Simulation summary

With r2SCAN, we obtain for lithium magnesium boride (Li7MgB7) (P-6m2) a phonon-limited resistivity at 300 K of 11 μΩ cm. Calculations on B19 CdAu (Pmma) with PBEsol yield a phonon-limited resistivity at 300 K of 6 μΩ cm. Calculations on Y4P3Se (Pm-3m) with r2SCAN yield a phonon-limited resistivity at 300 K of 18 μΩ cm. Calculations on intermetallic CsLaHg2Cd2 (P63/mmc) with r2SCAN yield a phonon-limited resistivity at 300 K of 61 μΩ cm. With r2SCAN, we obtain for intermetallic Pd4Be3Al (P4/mmm) a phonon-limited resistivity at 300 K of 9 μΩ cm. With r2SCAN, we obtain for tetragonal tin monophosphide a phonon-limited resistivity at 300 K of 9 μΩ cm. Calculations on cesium rhodium phosphide (CsRh2P2) (I4/mmm) with r2SCAN yield a phonon-limited resistivity at 300 K of 20 μΩ cm. Calculations on intermetallic MgRh4Al3 (Im-3m) with PBEsol yield a phonon-limited resistivity at 300 K of 3 μΩ cm. Calculations on intermetallic CaNi3Zn2 (Cmmm) with r2SCAN yield a phonon-limited resistivity at 300 K of 13 μΩ cm. With r2SCAN, we obtain for Y2PI2 (P-3m1) a phonon-limited resistivity at 300 K of 37 μΩ cm. With r2SCAN, we obtain for potassium gallium germanide (KGa3Ge) (I4mm) a phonon-limited resistivity at 300 K of 41 μΩ cm. Calculations on intermetallic LaGaAl (P-6m2) with PBEsol yield a phonon-limited resistivity at 300 K of 44 μΩ cm. With PBEsol, we obtain for Lu2Os (I4/mmm) a phonon-limited resistivity at 300 K of 10 μΩ cm. With PBEsol, we obtain for Th2Sb2AsS (P4mm) a phonon-limited resistivity at 300 K of 12 μΩ cm. With r2SCAN, we obtain for intermetallic Sc2OsIn (P4/mmm) a phonon-limited resistivity at 300 K of 14 μΩ cm. With r2SCAN, we obtain for CaTh3As4 (Pm-3m) a phonon-limited resistivity at 300 K of 19 μΩ cm. When ZrSi (phase not stated) is measured, the resistivity is 49 μΩ cm (298 K). With PBEsol, we obtain for CrB-type zirconium monosilicide a phonon-limited resistivity at 300 K of 12 μΩ cm. With r2SCAN, we obtain for strontium platinum antimonide (SrPtSb) (I41md) a phonon-limited resistivity at 300 K of 38 μΩ cm. With r2SCAN, we obtain for intermetallic Ba2Hg (I4/mmm) a phonon-limited resistivity at 300 K of 39 μΩ cm. Calculations on scandium vanadium carbide (ScVC2) (P-6m2) with PBEsol yield a phonon-limited resistivity at 300 K of 14 μΩ cm. Calculations on Li3Cu2P2 (R-3m) with PBEsol yield a phonon-limited resistivity at 300 K of 29 μΩ cm. In experiments on OsO2 (P42/mnm), the resistivity is 15 μΩ cm (295 K). With PBEsol, we obtain for OsO2 (osmium dioxide) (P42/mnm) a phonon-limited resistivity at 300 K of 30 μΩ cm. With r2SCAN, we obtain for intermetallic RbHg3 (P63/mmc) a phonon-limited resistivity at 300 K of 61 μΩ cm. With PBEsol, we obtain for intermetallic Os2VGa (Fm-3m) a phonon-limited resistivity at 300 K of 25 μΩ cm. With r2SCAN, we obtain for strontium rhodium hydride (Sr2RhH6) (Fm-3m) a phonon-limited resistivity at 300 K of 15 μΩ cm. Calculations on thorium osmium carbide (ThOs3C) (Pm-3m) with PBEsol yield a phonon-limited resistivity at 300 K of 13 μΩ cm. Calculations on Be3Zr3Si2B (P-62m) with r2SCAN yield a phonon-limited resistivity at 300 K of 13 μΩ cm. With r2SCAN, we obtain for β-MgPd3 (Pm-3m) a phonon-limited resistivity at 300 K of 8 μΩ cm. Calculations on Al2Ba2GeSi (P-6m2) with PBEsol yield a phonon-limited resistivity at 300 K of 118 μΩ cm. As measured, AlTi4N3 (P63/mmc) has a resistivity of 200 μΩ cm (ceramic). With r2SCAN, we obtain for AlTi4N3 (P-6m2) a phonon-limited resistivity at 300 K of 43 μΩ cm. With PBEsol, we obtain for intermetallic LiGa2Al (P4/mmm) a phonon-limited resistivity at 300 K of 6 μΩ cm. With r2SCAN, we obtain for CsCl-type RhMg a phonon-limited resistivity at 300 K of 4 μΩ cm.